{"compound": "Sc-Ni-Pd compound Sc2NiPd", "space_group": "P4/mmm", "method": "MACE-MPA-0 (machine-learned potential)", "bulk modulus B_0 [GPa]": 104}
{"compound": "Pd-In-Sn compound Pd6InSn", "space_group": "Fm-3m", "method": "DFT-PBEsol", "bulk modulus B_0 [GPa]": 176}
{"compound": "SrCa2SnO (strontium calcium tin oxide)", "space_group": "P4/mmm", "method": "DFT (LDA)", "bulk modulus B_0 [GPa]": 63}
{"compound": "Ti-Mn-Mo compound TiMnMo", "space_group": "Imma", "method": "PET-OMat-S (machine-learned potential)", "bulk modulus B_0 [GPa]": 189}
{"compound": "La-In compound La3In2", "space_group": "Immm", "method": "DFT-HSE06", "bulk modulus B_0 [GPa]": 42}
{"compound": "Sr-Y-Ir compound SrYIr4", "space_group": "F-43m", "method": "PET-MAD-S 1.6 (machine-learned potential)", "bulk modulus B_0 [GPa]": 168}
{"compound": "Y2NiZnSi2 (yttrium nickel zinc silicide)", "space_group": "Pmm2", "method": "DFT-PBEsol", "bulk modulus B_0 [GPa]": 99}
{"compound": "Sr2CaTe3 (strontium calcium telluride)", "space_group": "P-3m1", "method": "DFT (LDA)", "bulk modulus B_0 [GPa]": 41}
{"compound": "scandium orthovanadate", "space_group": "Cmcm", "experiment": "ScVO4 (zircon, I41/amd): bulk modulus = 178 GPa (300 K, high-pressure powder XRD)", "method": "PET-OMAD-S+D3(BJ) (machine-learned potential)", "bulk modulus B_0 [GPa]": 89}
{"compound": "B1 caesium bromide", "experiment": "CsBr (CsCl type, Pm-3m): bulk modulus = 15.5 GPa", "method": "DFT-PBEsol", "bulk modulus B_0 [GPa]": 13}
{"compound": "CsLiZrF6", "space_group": "P312", "method": "DFT-PBEsol", "bulk modulus B_0 [GPa]": 23}
{"compound": "Hf2Mg2GeO8", "space_group": "C2", "method": "DFT-PBEsol", "bulk modulus B_0 [GPa]": 131}
{"compound": "MoHfCN", "space_group": "Pmn21", "method": "DFT-PBEsol", "bulk modulus B_0 [GPa]": 279}
{"compound": "Au6BSn2", "space_group": "Fm-3m", "method": "PET-OMat-S (machine-learned potential)", "bulk modulus B_0 [GPa]": 106}
{"compound": "K3SeO4H", "space_group": "P-43m", "method": "DFT (LDA)", "bulk modulus B_0 [GPa]": 34}
{"compound": "In8Bi3P5 (indium bismuth phosphide)", "space_group": "I-4m2", "method": "PET-OMat-S (machine-learned potential)", "bulk modulus B_0 [GPa]": 43}